Computed values

compound, symmetry, experiment, method, volume [Å³/atom]
C1 Hf2 N4, P-3m1, -, DFT (r2SCAN), 12.3
CuIrTe2, P-3m1, -, DFT (PBEsol), 20.0
Zr5C3As2, R-3m, -, DFT (r2SCAN), 15.8
Al9 C10 Mg5 Y1, P1, -, r2SCANh, 11.9
In1 Te1, P63/mmc, In1 Te1 (Fm-3m): volume = 29.22 Å³/atom (diffraction), DFT (r2SCAN), 37.6
Re2 Si2 Y1, I4/mmm, -, DFT (r2SCAN), 17.0
Be3Se2S, Cmc21, -, hybrid DFT (HSE06), 16.1
half-Heusler HfOsTe, -, -, r2SCAN+rVV10, 20.6
Hf1 Nb5 Ta2, R3m, -, DFT (r2SCAN), 18.5
CsCa2, P63/mmc, -, DFT (r2SCAN), 62.5
Ac3Os, Fddd, -, DFT (r2SCAN), 41.9
Bi2Rh2O7, Fd-3m, -, DFT (r2SCAN), 12.3